Simulation summary

| formula | space group | system | method | remark | result | measured |
|---|---|---|---|---|---|---|
| hexagonal BeRbSb | P6_3/mmc, hexagonal | - | PET-OMAD-S (machine-learned potential) | without LO-TO splitting | highest Γ-point phonon frequency 483 cm^-1 | - |
| stannite CdCu2GeSe4 | I-42m, tetragonal | -4.5% isotropic strain within the (100) plane | PBEsol+D3(BJ) | - | calculated bandgap 0.00 eV | unstrained CdCu2GeSe4 (tetragonal stannite, I-42m): band gap = 1.2 eV (single crystal, 300 K, optical absorption) |
| CsCl-type CoSi | Pm-3m | -4.5% biaxial strain in the (001) plane | WC | - | D(E) averaged from about 0.2 eV below to about 0.2 eV above EF 0.573 states/eV per atom; average Fermi velocity 3.717 10⁵ m/s; spin polarization around the Fermi energy 22.70 %; largest local spin magnetic moment μ_spin 0.374 μ_B; average in-plane stress (tensile positive) -1.351 GPa | - |
| tetragonal In2Au4YCe | P4/mmm, tetragonal | - | DFT-PBEsol | - | atomic volume 20.9 Å3/atom | - |
| tetragonal ordered Ta0.8Nb0.2C | I4/m, tetragonal | - | OFR2 | doubtful: it includes the strain energy of another functional's geometry | ΔEf -0.71 eV atom⁻¹ | - |
| hexagonal Ga2Te3 | P6_1, hexagonal | - | GW (G₀W₀@r2SCAN) | - | calculated minimum direct band gap 1.694 eV | - |
| tetragonal CoHgC4N4Se4 | I-4, tetragonal | -0.8% isotropic strain within the (001) plane | DFT (r2SCAN) | doubtful: it relaxed to a cell whose proportions differ from the given one's by over 8% | harmonic mean of the directional hole effective masses 2.219 m_e; largest local spin magnetic moment μ_spin 2.477 μ_B; energy difference ΔE with respect to the unstrained lattice 0.153 meV/atom; average in-plane stress (tensile positive) -0.141 GPa | - |
| triclinic Al5IrCoTa | P1, triclinic | - | MACE-MPA-0 (machine-learned potential) | doubtful: it relaxed to a cell whose proportions differ from the given one's by over 8% | bulk elastic modulus 152 GPa | - |
| tetragonal Ni8Zr | I4/mmm, tetragonal | AFM, alternating (001) planes | DFT-PBEsol | - | net magnetic moment μ 0.00 μB/atom | - |
| hexagonal TiHfGe | P-62m, hexagonal | +2% [11-20] uniaxial strain | DFT-PBEsol | - | atomic volume 17.4 Å3/atom | - |
| CSe2 | P42/mnm | at 0.5 GPa | PBEsol+D3(BJ) | - | calculated minimum direct band gap 1.696 eV | - |
| tetragonal Ni9Pt2Ge | I4/mmm, tetragonal | I4/mmm ordering, 56% unlike pairs | DFT-PBEsol | - | calculated bandgap 0.00 eV | - |
| tetragonal PbCdTl2S4 | I-42m, tetragonal | - | HSEsol | - | effective mass of electrons 0.44 m_e | - |
| tetragonal TaAs | I4_1md, tetragonal | +1% [100] uniaxial strain | hybrid DFT (HSE06) | - | atomic volume 17.2 Å3/atom | - |
| orthorhombic PbCO3 | Pmmn, orthorhombic | - | TASK | doubtful | effective mass of electrons 3.50 m_e | - |
| rhombohedral ordered AlAs0.25Sb0.75 | R3m, rhombohedral | - | DFT-PBEsol | without LO-TO splitting | highest Γ-point phonon frequency 353 cm^-1 | - |